SrLa2HfO6 (space group R-3); SevenNet-l3i5 (machine-learned potential); formation energy -3.34 eV/atom
tetragonal LaIr2Al2 (space group I4/mmm); GGA-PBEsol; formation energy -0.77 eV/atom
rhombohedral AuSbO2 (space group R-3m); MACE-MPA-0 (machine-learned potential); C44 10.59 GPa; polycrystalline Poisson's ratio ν (Hill average) 0.403; polycrystalline longitudinal sound velocity 3.368 km s⁻¹; transverse acoustic velocity vT in polycrystalline form 1.357 km s⁻¹; Debye temperature from elastic constants 175.7 K
monoclinic MoIrNi (space group P21/m), (001) biaxial strain, ε = -1%; GGA-PBEsol; density of states within about 0.2 eV of the Fermi energy 0.742 states/eV per atom; strain energy per atom 3.624 meV/atom; mean in-plane normal stress in the tension-positive convention -4.453 GPa
tetragonal Ba4AsTe2Br (space group I4/mmm); GGA-PBEsol; volume 39.6 Å3/atom
orthorhombic PbBF5 (space group Pmn21); GGA-PBEsol; harmonic mean of the directional hole effective masses 2.477 m_0; median photon energy of the optical transitions 8.885 eV
rhombohedral Mo3Co3Al2 (space group R32); r²SCAN; lattice constant a 6.957 angstrom; c-axis lattice parameter 7.577 angstrom; mass density 8.135 g/cm³; mean NN distance 2.428 angstrom
monoclinic Hf2Ag2ZnF14 (space group C2/m), at 5 GPa; GGA-PBEsol; volume 12.9 Å3/atom
CuCNO (space group P63mc); LDA; effective mass of electrons 0.61 m_0
ZrSi5Ge6 (space group P3m1); r²SCAN; density of states within about 0.4 eV of the Fermi energy 0.202 states/eV per atom
C11H24Cl6Ga2Te2 (space group P-1); HSE06+D3; lattice constant a 6.569 angstrom; b lattice parameter 12.82 angstrom; c-axis lattice parameter 14.38 angstrom; mass density 2.112 g/cm³; mean NN distance 1.349 angstrom; minimum first-shell coordination distance d_min of C 1.089 angstrom; vs observed: a = 6.435, b = 13.119, c = 14.261 Å (100 K, X-ray diffraction, on the paper's own axes)
trigonal B6P2AsSb3 (space group P3m1); SevenNet-l3i5 (machine-learned potential); shear modulus (VRH average) 65.94 GPa; aggregate Young's modulus Y (VRH) 167.4 GPa; C11 204.0 GPa; C12 78.56 GPa; C13 68.13 GPa; C33 254.3 GPa
hexagonal Nb2Mn3Au (space group P63/mmc); HISS (remark: doubtful: it relaxed to a cell whose proportions differ from the given one's by over 8%); volume 14.1 Å3/atom
NbFeIr2 (space group P4/mmm); MACE-MPA-0 (machine-learned potential); minimum optical phonon frequency ω_min at the Γ point (imaginary modes negative) 106.0 cm-1
monoclinic CuNbO3 (space group P21/c), (001) biaxial strain, ε = +2%; GW (G0W0@r²SCAN); theoretical bandgap 1.36 eV; vs observed: unstrained CuNbO3 (C2/m): band gap 2.0 eV (approximate value)
Co3Pt4Cu5 (space group P3m1), on the lattice of Co3Ag4Cu5; HSE12s (remark: doubtful: the cell isn't fully relaxed); density of states within about 0.4 eV of the Fermi energy 0.363 states/eV per atom; spin polarization near EF -21.42 %; maximum spin magnetic moment on a single atom 2.578 Bohr magnetons
orthorhombic SrCu2O3 (space group Cmmm), uniaxially strained by +3% along [001]; r²SCAN; volume 13.6 Å3/atom
tetragonal Ti8Ru3Pd (space group P4/mmm); BLYP; density of states within about 0.4 eV of the Fermi energy 0.863 states/eV per atom
tetragonal Ag2Li2TiS4 (space group I-42m), uniaxially strained by -2% along [001]; GGA-PBEsol; threshold energy for strong absorption (10 per micrometer) 2.205 eV; reflectance (589 nm) 31.48 %; refractive index at a wavelength of 589 nm 3.528; extinction coefficient at 589 nm 0.305; refractive index at a wavelength of 193 nm 2.082; extinction coefficient at 193 nm 1.021
monoclinic C7H5As (space group Pc); r²SCAN+D3(BJ); effective mass of electrons 1.97 m_0
tetragonal Ga5Bi2AsSb2 (space group I-4m2); WC; density of states within about 0.2 eV of the Fermi energy 0.054 states/eV per atom
MnAl2Ge (space group Cmcm), spins alternating (001) planes; MS1; total magnetic moment per atom 0.00 Bohr magnetons per atom
tetragonal IrMo4Al5 (space group P4/mmm); HSEsol; density of states within about 0.2 eV of the Fermi energy 0.455 states/eV per atom
hexagonal La3RuGa2Zn3 (space group P-62m); r²SCAN; mass density 7.167 g/cm³; mean NN distance 2.709 angstrom; lattice constant a 6.952 angstrom; c-axis lattice parameter 4.724 angstrom; average distance from the La site to its 15 nearest neighbors 3.393 angstrom
trigonal Fe3CoPdIr (space group P3m1); HSE; theoretical bandgap 0.00 eV
orthorhombic NdCN2F (space group Cmcm); r²SCAN+SOC (remark: doubtful); effective mass of electrons 4.16 m_0
rhombohedral LiLa2FeO6 (space group R-3), uniaxially strained by -1.5% along [0001]; PBEsol+SOC (remark: not the ground state); total magnetic moment per atom 0.30 Bohr magnetons per atom
monoclinic Cd5ZnS2Te4 (space group Cm); PET-OMat-S (machine-learned potential); minimum optical phonon frequency ω_min at the Γ point (imaginary modes negative) 27.55 cm-1
tetragonal ordered Ti5Zn4Al0.5Ga0.5 (space group I4/mmm); r²SCAN+SOC; volume 15.3 Å3/atom
monoclinic GeFBr (space group P21/m), using the SnFBr cell parameters; HSE06+BSE; electron–hole binding energy of the lowest direct excitonic state 0.621 eV; n_BSE(589 nm) 2.278
orthorhombic AgCd2GaO4 (space group Ama2); GGA-PBEsol; theoretical bandgap 0.00 eV
rhombohedral Ta2V3W (space group R-3m), (11-20) biaxial strain, ε = +2%; MS1 (remark: doubtful: the average over energy may be far from the value at the Fermi level itself, and can even change the other way); density of states within about 0.2 eV of the Fermi energy 0.536 states/eV per atom